compound; space group; case; theory; remark; result; measured
Mg3Zn3S5Se; P1, No. 1; -2.4% uniaxial strain along [100]; HSE06 hybrid DFT; -; "calculated direct gap Eg,dir 3.645 eV; strain energy per atom 2.784 meV atom⁻¹; uniaxial normal stress (compression negative) -1.609 GPa"; -
Cs4BiSbO5; Cm, No. 8; -; HSE06 hybrid DFT; -; "calculated direct gap Eg,dir 3.858 eV; median optical transition energy 8.697 eV"; -
As2S2Se; R-3m, No. 166; -0.75% biaxial strain in the (0001) plane; SOGGA; -; calculated direct gap Eg,dir 0.965 eV; -
CsKNa2Mg4P4; I4mm, No. 107; -; LAK; -; calculated direct gap Eg,dir 1.917 eV; -
Si3Ge7; I-4m2, No. 119; +0.8% uniaxial strain along [100]; GFN1-xTB (tight binding); doubtful: the gap is so narrow that the bands may be crossed or inverted; calculated direct gap Eg,dir 0.178 eV; -
YSc2GaN4; Cm, No. 8; -; DD-r²SCANH; -; calculated direct gap Eg,dir 2.449 eV; -
Cs4Ca2Cl4IBr3; Amm2, No. 38; +1% uniaxial strain along [010], other dimensions held; RS-DDH; doubtful: differences from other cells or methods may come from unequal k-meshes, smearings or other settings; calculated direct gap Eg,dir 6.859 eV; -
NiAs-type magnesium telluride; P63/mmc, No. 194; -1% uniaxial strain along [11-20]; r2SCAN meta-GGA; -; calculated direct gap Eg,dir 2.796 eV; unstrained MgTe (F-43m): band gap = 3.6 eV
Rb2Li4Ac2BiSb3; Cm; -; HSE06 hybrid DFT; -; calculated direct gap Eg,dir 1.246 eV; -
C7H8S; P21, No. 4; -; M08-HX; -; calculated direct gap Eg,dir 6.700 eV; -
chalcopyrite ZnGeAs2; I-42d; +2.4% uniaxial strain along [100]; HSE06 hybrid DFT; -; "calculated direct gap Eg,dir 0.907 eV; strain energy per atom 3.179 meV atom⁻¹; uniaxial normal stress (compression negative) 1.946 GPa"; unstrained ZnGeAs2 (I-42d): band gap = 1.15 eV
CuAu-ordered InGaP2; P-4m2; -; PBE0@PBE; -; calculated direct gap Eg,dir 2.305 eV; Ga0.5In0.5P (alloy, F-43m): band gap = 1.98 eV
sulfur; C2/c, No. 15; at 3 GPa; DFT-LDA; -; calculated direct gap Eg,dir 1.383 eV; -
Cs4CuAgAs2; C2/m; -; DFT (PBEsol); -; calculated direct gap Eg,dir 0.994 eV; -
Hf3Sn2O10; R-3m, No. 166; -; TM; -; calculated direct gap Eg,dir 3.037 eV; -
Ag2MgZrSeS3; Pm, No. 6; -; LDA (VWN); -; calculated direct gap Eg,dir 0.952 eV; -